Simulation summary

H$_4$MnPO$_5$F (P$\bar{1}$, No. 2), neutral H vacancy (site 2 of 4), 24-atom cell by r2SCAN+rVV10 → calculated widest gap in the density of states around E$_F$ 1.295 eV, calculated electronic gap between occupied and empty levels 0.756 eV
ordered InP$_{0.4}$Sb$_{0.6}$ (Immm, No. 71), (010) surface plane, 5.8 Å film by BEEF-vdW (remark: doubtful: it includes the strain energy of another functional's geometry) → surface energy γ 0.26 J/m²
WSTe (F$\bar{4}$3m, No. 216), (001) surface plane, 5.1 Å film by PET-OMAD-S (machine-learned potential) → surface energy γ 0.65 J/m²
PtAu (Pmmn, No. 59) by r²SCAN → average volume per atom 16.4 A^3/atom
ScRhNiZn (F-43m), neutral Rh-on-Sc antisite, 32-atom cell by HSE → DOS within ~0.4 eV of E$_F$ 0.313 states/eV per atom
Ti$_3$Co$_2$Cu (P$\bar{3}$m1, No. 164), (10$\bar{1}$0) surface plane, 14.5 Å film by BEEF-vdW (remark: doubtful: it includes the strain energy of another functional's geometry) → surface energy γ 2.20 J/m²
CaSnO3 (R-3), (10-11) surface, 9.1 Å film by HISS+SOC → ionization potential (IP) 6.66 eV [measured: CaSnO3 (Pnma): ionisation energy 8.305 eV (film, 12 nm, in situ UPS)]
CaNi$_4$Ga$_8$ (C2/m, No. 12) by HSE12 → DOS within ~0.4 eV of E$_F$ 0.239 states/eV per atom
Ti$_2$CoIn (C2/m, No. 12), (100) surface plane, 12.3 Å film by PET-OMat-S (machine-learned potential) → surface energy γ 1.49 J/m²
Ca$_2$Ag$_3$In$_2$ (C2/m, No. 12), (001) surface plane, 6.5 Å film by r²SCAN (remark: doubtful) → DOS within ~0.2 eV of E$_F$ 0.390 states/eV per atom
V3Cr4 (R-3), Sn substituting for V, 1 in 12 by GGA-PBEsol → ΔE$_{sub}$ 1.41 eV
Pt$_4$Cu$_5$ (I4/mmm, No. 139) by GGA-PBEsol (remark: without LO-TO splitting) → highest phonon wavenumber at q = 0 (without LO–TO splitting) 235 cm-1
Tl$_3$TaS$_4$ (I$\bar{4}$3m, No. 217), Hg incorporated on the Tl sublattice, 1 in 12 by r²SCAN → total spin moment m$_s$ of the cell 0.998 Bohr magnetons, maximum local spin moment 0.320 Bohr magnetons
Ti$_6$Ga$_2$C (Fm$\bar{3}$m, No. 225), (111) surface plane, 4.7 Å film by PBEsol+SOC → surface energy γ 2.04 J/m²
GdCuCd (P$\bar{6}$2m, No. 189), (10$\bar{1}$0) surface plane, 12.8 Å film by HSE03 → DOS within ~0.2 eV of E$_F$ 0.702 states/eV per atom, spin polarization near E$_F$ 28.99 %, maximum local spin moment 7.417 Bohr magnetons
ordered In$_{0.6}$Ga$_{0.4}$As (C2, No. 5), (100) surface plane, 18.7 Å film by HSE → calculated E$_g$^dir 1.272 eV